Co3Ni3Sn2 [R3m] / DFT (r2SCAN) / DOS within ~0.2 eV of EF 0.764 states/eV per atom / spin polarisation of the electronic states near the Fermi level -47.46 % / largest on-site spin moment 2.038 μB
corundum-type V2O3 [R-3c], (11-20) biaxial strain, ε = +1% / DFT (PBEsol) / DOS within ~0.2 eV of EF 0.306 states/eV per atom / spin polarisation of the electronic states near the Fermi level 14.88 % / largest on-site spin moment 1.018 μB [experiment: unstrained V2O3 (R-3c): ordered moment = 1.2 μB (for V)]
TaHf2Cr4Mo [Pmmm], in the TaNb2Cr4Mo lattice / WC / DOS within ~0.2 eV of EF 1.127 states/eV per atom
ordered Ta0.75Nb0.25Ru [I4/mmm], -0.8% uniaxial deformation along [110] / vdW-DF3-opt2 / DOS within ~0.2 eV of EF 0.828 states/eV per atom
Sr2CoGe [R3m], in the Sr2IrGe lattice / DFT (PBEsol) / DOS within ~0.2 eV of EF 1.062 states/eV per atom / Poisson's ratio (Voigt–Reuss–Hill average) 0.254
BaMg2Au2 [I4/mmm] / WC / DOS within ~0.2 eV of EF 0.466 states/eV per atom
YbMn2Ge2 [I4/mmm], (001) biaxial strain, ε = -1.6% / LDA+SOC (remark: not the ground state; 4f moments left out) / DOS within ~0.2 eV of EF 0.724 states/eV per atom / largest on-site spin moment 2.311 μB / largest orbital moment magnitude on any atom 0.023 μB [experiment: YbMn2Ge2 (I4/mmm): ordered moment = 3.03 μB (for Mn, at 10 K, by neutron diffraction, on a powder)]
MgYCu2 [Fm-3m] / DFT (LDA) / DOS within ~0.2 eV of EF 0.786 states/eV per atom / ⟨vF⟩ 4.455 10⁵ m/s
Ti2HfVN4 [R3m], (0001) biaxial strain, ε = +3% / DFT (PBEsol) / DOS within ~0.2 eV of EF 0.506 states/eV per atom / strain-induced change in total energy 26.84 meV per atom / mean in-plane stress (negative in compression) 14.70 GPa
CoAgSb6 [R-3] / BEEF-vdW / DOS within ~0.2 eV of EF 0.650 states/eV per atom
YNi2Pb [P63/mmc] / SCAN+rVV10 / DOS within ~0.2 eV of EF 0.593 states/eV per atom
ordered Zr0.5Ti0.5Se2 [P2/m], ε = -3% along [010], all other strain components zero / HSE06+D3(BJ) / DOS within ~0.2 eV of EF 0.080 states/eV per atom / strain-induced change in total energy 8.543 meV per atom / stress along the uniaxial loading direction (positive for tension) -4.119 GPa
NiAu2Sn4 [R-3m] / DFT (r2SCAN) / DOS within ~0.2 eV of EF 0.427 states/eV per atom
Cu2In2SnSb [R3m] / DFT (LDA) (remark: doubtful) / DOS within ~0.2 eV of EF 0.315 states/eV per atom
TiSnPtSe6 [P3m1], +1% uniaxial deformation along [1-100] / DFT (LDA) / DOS within ~0.2 eV of EF 0.231 states/eV per atom / strain-induced change in total energy 0.741 meV per atom / stress along the uniaxial loading direction (positive for tension) 1.036 GPa
Mg3Pd4Sn2 [P-3m1] / optB86b-vdW / DOS within ~0.2 eV of EF 0.301 states/eV per atom